Computed values

Crystal; Symmetry; Theory; Remark; Volume [Å^3/atom]; measured
epsilon-SnCu3; Pmmn, No. 59; vdW-DF2; doubtful: it relaxed to a cell whose proportions differ from the given one's by over 8%; 16.9; volume = 14.05 Å³/atom (diffraction)
orthorhombic TaGeSi; Fdd2, No. 43; HSE03; -; 15.4; -
HfZr3Pd2; P4mm; MS-B86bl; -; 19.8; -
LuSi; Cmcm; GGA-PBEsol; -; 19.4; -
cubic NbGaMg4O8; F-43m, No. 216; GGA-PBEsol; -; 10.7; -
trigonal Al3GaN4; P3m1, No. 156; PET-OMat-S (machine-learned potential); -; 10.9; -
trigonal Al3Ga3N2Sb4; P3m1, No. 156; PET-MAD-S 1.6 (machine-learned potential); -; 22.9; -
cubic BiInMg; F-43m, No. 216; HSEsol; -; 28.4; -
tetragonal Ni2YGeAs; I4mm, No. 107; GGA-PBEsol; -; 15.5; -
orthorhombic TaMg2N3; Cmc21, No. 36; GGA-PBEsol; -; 13.1; -
NbNiGe; P63mc; HSE; -; 14.3; -
rhombohedral Mg3HgS3Te; R3m, No. 160; SevenNet-l3i5 (machine-learned potential); -; 26.4; -
monoclinic CdSrC2N4; P2/m, No. 10; GGA-PBEsol; -; 14.8; -
tetragonal BaP2; I41/amd, No. 141; HSE; -; 24.8; -
monoclinic SbNO; Cc, No. 9; BEEF-vdW; -; 20.8; -
AlPb3; Pm-3m; PET-OMAD-S (machine-learned potential); -; 27.6; -